Calculated properties

Crystal & Space group & Case & Method & Remark & Result & measured \\
\hline
AgCdAl8 & P3m1 & - & DFT (PBEsol) & - & ΔH$_{f}$ 0.00 eV per atom & - \\
LuYAu$_{2}$ & No. 225 & wavelength: 633, thickness: 10 & PBEsol, from the optical spectrum & - & intraband plasma frequency 5.33 eV & - \\
KNaSiF6 & R3 & - & DFT (r2SCAN) & - & static dielectric constant 6.1 & - \\
Al$_{3}$Ge$_{5}$Si$_{2}$As$_{2}$ & No. 115 & - & DFT (r2SCAN) & - & ΔH$_{f}$ -0.17 eV per atom & - \\
LiCuAl$_{5}$ & No. 123 & - & DFT (r2SCAN) & - & ΔH$_{f}$ -0.11 eV per atom & - \\
Sr$_{2}$GaSiC$_{6}$ & No. 187 & - & DFT (PBEsol) & - & crystallographic density D$_{x}$ 3.85 g/cm3; density of states at the Fermi level 0.25 per eV per atom & - \\
K$_{2}$Ge(OH)$_{6}$ & No. 148 & - & the Bethe-Salpeter equation (on r2SCAN's bands, from G0W0's gap) & - & computed optical gap (first bright exciton, based on the G₀W₀ band gap) 7.03 eV & - \\
Li2SnGeS4 & Cm & - & r2SCAN+rVV10 & - & computed volume deformation potential a$_{V}$ of the bandgap 0.76 eV; pressure coefficient of the energy gap (dE_g/dp) -26.6 meV per GPa & - \\
Li$_{2}$SnBi & No. 123 & - & r2SCAN+rVV10 & - & ΔH$_{f}$ -0.35 eV per atom & - \\
Ga$_{2}$UO$_{6}$ & No. 162 & - & DFT (r2SCAN) & - & computed minimum direct band gap 1.77 eV & - \\
inverse perovskite LiSrH$_{3}$ & - & - & DFT (PBEsol) & - & ν of the most intense IR absorption 626 cm^-1; integrated molar absorption coefficient of the strongest IR line 7523 km/mol per formula unit; total integrated infrared absorption intensity per unit volume 173.52 km/mol per Å³; ratio of strongest-line to total infrared intensity (I$_{max}$/I$_{tot}$) 82 %; maximum phonon frequency ω$_{max}$ at the Gamma point (no NAC) 1088 cm^-1 & - \\
Sr(NH$_{2}$)$_{2}$ & No. 141 & - & DFT (r2SCAN) & - & crystallographic density D$_{x}$ 2.41 g/cm3; decomposition energy (negative if stable) -99 meV/atom; crystal binding energy relative to isolated atoms 3.60 eV per atom & density 2.45 g/cm³ (anatase type, pycnometry) \\
HgAsO$_{3}$ & No. 162 & gap: HSE06, wavelength: 589, thickness: 500 & HSE06 (with r2SCAN's spin-orbit coupling added) & - & computed E$_{g}$ (with SOC) 2.54 eV; computed offset of the smallest direct gap above the band gap in the presence of spin-orbit interaction 0.32 eV & - \\
CaPtGe & No. 62 & - & DFT (PBEsol) & - & ΔH$_{f}$ -0.93 eV per atom & - \\
NaGaTe₂ & Pna2₁, no. 33 & - & r2SCAN+rVV10 & - & incompressibility 20 GPa & - \\
ThPaSbTe & F-43m & - & r2SCAN+rVV10 & - & crystallographic density D$_{x}$ 10.71 g/cm3; crystal binding energy relative to isolated atoms 5.55 eV per atom; density of states at the Fermi level 0.685 per eV per atom & - \\
Sr$_{3}$TbHg$_{3}$Tl & No. 166 & - & DFT (r2SCAN) & 4f moments left out & net magnetic moment μ 0.00 μ_B/atom & - \\
BiSeI & No. 62 & - & r2SCAN, of the electrons alone, at long wavelengths & - & optical anisotropy Δn 0.636; real part of the refractive index 3.042 & - \\
orthorhombic perovskite SrZrO$_{3}$ & No. 62 & - & DFT (r2SCAN) & - & net magnetic moment μ 0.00 μ_B/atom & - \\
YC$_{2}$H & No. 63 & - & DFT (r2SCAN) & - & average volume per atom 10.1 Å³ per atom & - \\
CsCl-type ScPt & - & - & DFT (PBEsol) & - & net magnetic moment μ 0.00 μ_B/atom & - \\
α-TiNI & Pmmn & - & HSE06+D3 & - & net magnetic moment μ 0.00 μ_B/atom & - \\
half-Heusler TiRhSb & - & - & r2SCAN, of the electrons alone, at long wavelengths & - & real part of the refractive index 4.160; optical anisotropy Δn 0.000 & - \\
scheelite-type YAsO$_{4}$ & No. 88 & - & DFT (r2SCAN) & - & crystallographic density D$_{x}$ 5.41 g/cm3; decomposition energy (negative if stable) 7 meV/atom; crystal binding energy relative to isolated atoms 5.67 eV per atom & YAsO4 (chernovite, I41/amd): density 4.87 g/cm³ \\
V$_{5}$OsSi$_{2}$ & No. 115 & - & PBEsol, harmonic & - & PBEsol frequency of the lowest zone-center optical mode (imaginary given as negative) 173 cm^-1; PBEsol maximum zone-center phonon frequency without the nonanalytic term 392 cm^-1; PBEsol-calculated frequency of the lowest-lying cell-doubling phonon (negative for an unstable mode) 113 cm^-1; most negative imaginary-mode wavenumber calculated with the PBEsol functional (0 if none) 0 cm^-1; highest phonon frequency calculated with PBEsol 427 cm^-1; PBEsol mean phonon frequency ⟨ω⟩ 267 cm^-1 & - \\
NaCdBr$_{3}$ & No. 161 & - & hybrid DFT (HSE06) & - & computed minimum direct band gap 3.39 eV & - \\
CoPdO$_{2}$ & No. 194 & - & DFT (r2SCAN) & - & crystallographic density D$_{x}$ 8.00 g/cm3; decomposition energy (negative if stable) -74 meV/atom; crystal binding energy relative to isolated atoms 4.69 eV per atom; density of states at the Fermi level 0.13 per eV per atom & - \\
Lu2C3Cl2 & P-3m1 & - & r2SCAN+D4 & - & average volume per atom 18.8 Å³ per atom & - \\
LiAlF$_{4}$ & No. 14 & - & r2SCAN+rVV10 & - & crystallographic density D$_{x}$ 3.19 g/cm3; decomposition energy (negative if stable) 6 meV/atom; crystal binding energy relative to isolated atoms 5.16 eV per atom & - \\
SrGeO$_{3}$ & No. 2 & - & hybrid DFT (HSE06) & - & computed E$_{g}$ 5.40 eV & SrGeO3 (cubic perovskite, Pm-3m): band gap 2.7 eV \\
BiHg$_{2}$Cl$_{5}$ & No. 26 & - & hybrid DFT (HSE06) & - & computed E$_{g}$ 3.30 eV & - \\
CsHfS$_{2}$ & No. 166 & wavelength: 633, thickness: 10 & PBE, for the best-conducting or the mean polarisation & - & ħω at interband Im ε = 1 (best-conducting or mean polarization) 1.12 eV & - \\